Task: estimate the SevenNet-0 (machine-learned potential) result for ordered Sn0.75Si0.25O2 (C2).
Answer: cell volume per atom 18 Å³ per atom

Q: What does EAM (force field) give for Co3 Mo3 W2 (C2)?
A: The cell volume per atom is 15 Å³ per atom.

Q: What does r2SCAN give for Co1 Si3 Th1 (I4mm)?
A: The cell volume per atom is 16 Å³ per atom.

Task: estimate the r2SCAN result for diamond cubic Si (Fd-3m).
Answer: cell volume per atom 20 Å³ per atom
In the lab, it shows a volume of 20.02 Å³/atom (298 K, diffraction).

Task: estimate the PBE result for ordered Zr0.25Ti0.75S2 (Cmmm).
Answer: cell volume per atom 21 Å³ per atom

Task: estimate the GFN1-xTB (tight binding) result for ordered W0.5Mo0.5Se2 (Pmma) (remark: doubtful: it relaxed to a cell whose proportions differ from the given one's by over 8%).
Answer: cell volume per atom 19 Å³ per atom

Task: estimate the MACE-MPA-0 (machine-learned potential) result for Mg3 Sn1 (P63/mmc).
Answer: cell volume per atom 23 Å³ per atom

Task: estimate the PET-MAD-S 1.6 (machine-learned potential) result for Al6P4SbAs (Cm).
Answer: cell volume per atom 22 Å³ per atom

Task: estimate the PET-MAD-S 1.6+D3(BJ) (machine-learned potential) result for Mo2 S6 W1 (Cm).
Answer: cell volume per atom 18 Å³ per atom

Task: estimate the PBEsol result for Bi1 S1 Sb1 Te2 (Cm).
Answer: cell volume per atom 30 Å³ per atom

Task: estimate the PBEsol result for C6 Nb1 Ta2 V3 (P-6).
Answer: cell volume per atom 11 Å³ per atom

Q: What does PBE give for ordered Hf0.25Zr0.5Ti0.25O2 (P-42m)?
A: The cell volume per atom is 11 Å³ per atom.